Computed values

According to DFT (PBE), orthorhombic ditin trioxide (#63) (using the Pb2O3 cell parameters) has a theoretical smallest direct gap of 1.181 eV.

According to DFT (PBEsol), a sheet of WVS4 (-1.5% biaxial strain in its plane) has a work function of 5.85 eV.

According to PBE+D3(BJ), trigonal ordered In0.75Ga0.25Se (#156) (+2% biaxial strain in (0001), no Poisson relaxation) has an energy relative to the unstrained cell of 5.684 meV/atom and a mean in-plane stress, positive in tension of 1.583 GPa.

According to DFT (LDA), rock-salt carborundum (#225) (remark: doubtful: it includes the strain energy of another functional's geometry) has a formation energy of 0.38 eV per atom. Measurements on SiC (phase not stated) find a formation enthalpy of -65.3 kJ/mol (298 K, marked uncertain).

At the PET-OMAD-S+D3(BJ) (machine-learned potential) level, trigonal Al2In2ScYN6 (#156) (-0.5% [0001] uniaxial strain) shows a volume of 10.9 Å³ per atom.

According to r²SCAN+D3(BJ)-ATM, CuGaO2 (P3m1) has a formation energy of -1.17 eV per atom.

At the DFT (PBEsol) level, MgSnO3 (R3c) (-2% uniaxial strain along [0001]) (remark: without LO-TO splitting) shows a highest zone-center phonon of 675 cm⁻¹.

According to LDA (VWN), monoclinic ScAl5N6 (scandium aluminum nitride) (#12) (+2% [010] uniaxial strain) has a hole mass (harmonic mean over directions) of 0.584 m_e.

At the DFT (PBE) level, monoclinic intermetallic Pd2HgAg (#12) (+2% biaxial strain in (010), no Poisson relaxation) shows a mean distance to the nearest neighbour of 2.893 Å, a shortest distance from Ag to its first shell of neighbours of 2.901 Å and a longest distance from Ag to its first shell of neighbours of 2.986 Å.

According to RPBE, tetragonal ordered Hf0.5Zr0.5O2 (#88) has a formation energy of -3.43 eV per atom.

According to SevenNet-l3i5 (machine-learned potential), tetragonal sulfurous anhydride (#92) has a volume of 27.7 Å³ per atom. In the lab, SO2 (Aea2) shows a volume of 18.45 Å³/atom (143 K, diffraction).

At the DFT (r2SCAN) level, trigonal PbSiCSn (#156) (using the GeSiCSn cell parameters) shows a density of states within about 0.2 eV of the Fermi level of 0.269 states/eV per atom.

At the DFT (LDA) level, monoclinic ordered PdGe0.25Si0.75 (#6) (using the Ni4GeSi3 cell parameters) shows a density of states within about 0.2 eV of the Fermi level of 0.204 states/eV per atom.

According to DFT (PBEsol), HfTiO4 (P-4m2) (on the lattice of HfZrO4) (remark: without LO-TO splitting) has a highest zone-center phonon of 636 cm⁻¹.

According to MACE-MPA-0 (machine-learned potential), cubic silver monochloride (#216) has an energy relative to the rocksalt structure of -24.10 meV/atom.

At the MACE-MPA-0+D3(BJ) (machine-learned potential) level, trigonal Cd2HgZn3S6 (cadmium mercury zinc sulfide) (#156) shows a shear modulus (Hill average) of 18.05 GPa, a Young's modulus (Hill average) of 49.49 GPa, an elastic constant C11 of 87.19 GPa, an elastic constant C12 of 51.82 GPa, an elastic constant C13 of 44.32 GPa and an elastic constant C33 of 123.9 GPa.

At the DFT (PBEsol) level, cubic intermetallic TiPd2Hg (#225) shows a lowest optical phonon at the zone centre (negative if imaginary) of 115.0 cm⁻¹.

According to PBE0@PBE, orthorhombic AlGaPSb (#25) (remark: doubtful: the step to a band edge, which was taken from another method's bands, may not hold here) has a theoretical smallest direct gap of 1.665 eV.

According to PET-OMAD-S (machine-learned potential), tetragonal KAg2NbS4 (potassium silver niobium sulfide) (#121) (remark: doubtful: it relaxed to a cell whose proportions differ from the given one's by over 8%) has a bulk modulus of 36 GPa.

According to DFT (r2SCAN), tetragonal ordered W0.75Mo0.25O3 (#107) (-1.6% [110] uniaxial strain) has a lattice constant a of 7.481 Å, a lattice constant c of 7.997 Å, a density of 6.231 g/cm³, a mean distance to the nearest neighbour of 1.816 Å, a shortest distance from Mo to its first shell of neighbours of 1.719 Å and a longest distance from Mo to its first shell of neighbours of 1.889 Å.

At the DFT (PBEsol) level, AgAlAs2P2 (C2) (at 1 GPa) (remark: doubtful) shows a static dielectric constant of 18.5.

At the PET-OMat-S (machine-learned potential) level, orthorhombic W2MoSi6 (tungsten molybdenum silicide) (#21) (-2.4% equibiaxial strain in (010)) shows an energy relative to the unstrained cell of 23.51 meV/atom and a mean in-plane stress, positive in tension of -11.93 GPa.

According to DFT (PBE), monoclinic ordered TiSi0.875Ge0.125 (#10) (+1.2% [100] uniaxial strain) (remark: doubtful) has an energy relative to the unstrained cell of 0.142 meV/atom.

At the AM05 level, tetragonal Ba3Sn2O7 (barium tin oxide) (#139) shows an electron effective mass of 0.34 electron masses.